## Ce2Zn17 [#166]
DFT-PBE results
lattice parameter a: 9.054 Å
unit-cell edge length c: 13.27 Å
ρ_calc: 7.360 g/cm³
mean nearest-neighbour distance: 2.655 Å
experiment: a = 9.091, c = 13.285 Å (diffraction)

## MgVAsO6 [Cm], at 4.5 GPa
DFT-PBEsol results
remark: doubtful
orientationally averaged effective hole mass (harmonic average): 3.373 m_0

## Ga5InN6 [#146]
mBJ results
average electron effective mass: 0.22 m_0

## Sr2InTaO6 [#123]
DFT-HSE06 results
calculated minimum direct band gap: 3.747 eV
experiment: Sr2InTaO6 (P21/c): band gap = 3.84 eV (powder, diffuse reflectance)

## LaLiOS [#129]
DFT-PBE results
lowest Γ-point phonon frequency excluding acoustic modes (imaginary reported as negative): 74.83 cm^-1
average ε∞: 5.171
orientationally averaged refractive index in the long-wavelength limit: 2.274
signed birefringence (nε − nω): -0.080

## rock-salt MgSe [Fm-3m]
r2SCAN+D3(BJ) results
E_f: -1.50 eV per atom
experiment: formation enthalpy = -272.3 kJ/mol (rocksalt, 298 K)

## PtCo2NiSi4 [#6]
DFT-PBE results
DOS near EF (about ±0.2 eV): 0.277 states/eV per atom

## TaRuCo2 [#123], +5.4% shear strain between [110] and [001]
DFT-PBE results
DOS near EF (about ±0.2 eV): 1.080 states/eV per atom
mean Fermi speed: 3.104 10⁵ m/s
E_strained − E_unstrained: 20.19 meV atom⁻¹
shear stress: 9.254 GPa

## SnBiSbTe4, freestanding sheet, -1.5% biaxial strain in its plane
PW91 results
ionization energy: 4.96 eV

## In2AlN3 [P3m1], -1% biaxial strain in the (0001) plane
MACE-MPA-0+D3(BJ) (machine-learned potential) results
volume per atom: 13.7 Å³/atom

## Al3In2N3Sb2 [#8]
DFT-PBE results
DOS near EF (about ±0.2 eV): 0.252 states/eV per atom

## In2Ga3As5 [#119], +2.25% uniaxial strain along [110], other dimensions held
DFT-PBEsol results
E_strained − E_unstrained: 3.559 meV atom⁻¹
uniaxial stress σ (positive in tension): 2.035 GPa

## L12 Pt3In [#221]
MS2 results
remark: doubtful
DOS near EF (about ±0.2 eV): 0.720 states/eV per atom
mean Fermi speed: 4.019 10⁵ m/s

## Sc2InN3 [#71], -2% uniaxial strain along [010]
DFT (LDA) results
orientationally averaged effective hole mass (harmonic average): 0.483 m_0

## V2STe3 [#164], on the lattice of Mo2STe3
DFT-PBEsol results
DOS near EF (about ±0.4 eV): 0.638 states/eV per atom
spin polarization around the Fermi energy: -16.47 %
largest atomic spin magnetic moment: 0.997 μ_B

## ZnSiP2 [#122], on the lattice of ZnGeP2
DFT-PBE results
C13: 40.14 GPa
C33: 114.8 GPa
C44: 63.73 GPa
Poisson's ratio (Voigt–Reuss–Hill average): 0.186
longitudinal sound speed in the polycrystalline material: 6.476 km/s
S-wave velocity of the polycrystalline material: 4.021 km/s

## Co2PtPd [#65], spins alternating (010) planes
DFT-PBE results
calculated band gap: 0.00 eV

## ScGe2SbSe5 [P3m1]
rev-vdW-DF2 results
remark: doubtful
average electron effective mass: 0.60 m_0

## SiGe [#156]
GFN1-xTB (tight binding) results
volume per atom: 23.2 Å³/atom

## Pb3HfTi2O9 [#99]
DFT-PBEsol results
E_f: -2.42 eV per atom

## TaSi [#65]
DFT-PBE results
S-wave velocity of the polycrystalline material: 2.835 km/s
Debye temperature from elastic wave velocities: 375.0 K

## beta-Sn-type InSb
DFT-r2SCAN results
DOS near EF (about ±0.2 eV): 0.389 states/eV per atom
mean Fermi speed: 12.43 10⁵ m/s

## La3FeAl2O9 [#123], -1% biaxial strain in the (110) plane
DFT-PBEsol results
lattice parameter a: 3.766 Å
unit-cell edge length c: 11.27 Å
ρ_calc: 6.965 g/cm³
mean nearest-neighbour distance: 2.028 Å
shortest Al nearest-neighbour distance: 1.859 Å
maximum first-shell Al–neighbour separation r_max: 1.883 Å

## CdNiCl4, freestanding sheet
r2SCAN+rVV10 results
calculated band gap: 2.58 eV

## MgAl2HfO6 [#155]
DFT-r2SCAN results
orientationally averaged effective hole mass (harmonic average): 0.845 m_0

## KSbN2O8 [#148]
PBEsol0 results
calculated minimum direct band gap: 4.641 eV

## Ge5SiN8 [#6], +0.75% uniaxial strain along [010]
HSE06@PBE results
calculated minimum direct band gap: 3.701 eV

## AuSbPI [#26], at 2 GPa
PBE+D3(BJ) results
maximum first-shell Au–neighbour separation r_max: 2.845 Å
volume change: -2.947 %

## wurtzite BAs
DFT-PBEsol results
lowest Γ-point phonon frequency excluding acoustic modes (imaginary reported as negative): 130.2 cm^-1

## Nb2Te [P-3m1]
PET-OMat-S (machine-learned potential) results
volume per atom: 20.5 Å³/atom

## Ga3PAs2 [#156], -1.5% biaxial strain in the (0001) plane
HSE06@PBE results
calculated band gap: 1.42 eV

## Mn2Fe4CdSn [R-3m]
DFT-PBE results
magnetic moment: 1.78 Bohr magnetons per atom